Task: estimate the DFT-PBEsol result for Mn₂LaGeSi (I4mm) ((001) biaxial strain, ε_∥ = +1.5%, ε_⊥ = 0).
Answer: mean distance to the closest neighbouring atom 2.539 Å, shortest Ge nearest-neighbour distance 2.434 Å and distance from germanium to the furthest atom in its first coordination sphere 2.434 Å

Q: What does DFT-HSE06 give for potassium lutetium sulfide (P6₃/mmc)?
A: The calculated energy band gap is 3.39 eV.
As measured, KLuS2 (R-3m) has an optical gap of 4.03 eV (at room temperature, by photoluminescence excitation, on Eu-doped single-crystalline platelets).

Task: estimate the DFT-r2SCAN result for AuCu₃Pd (Cm) (under 8 GPa).
Answer: calculated energy band gap 0.00 eV

Q: What does WC give for Sn₆GePb₅ (P3m1)?
A: The electronic density of states near the Fermi level (within about 0.4 eV) is 0.273 states/eV per atom.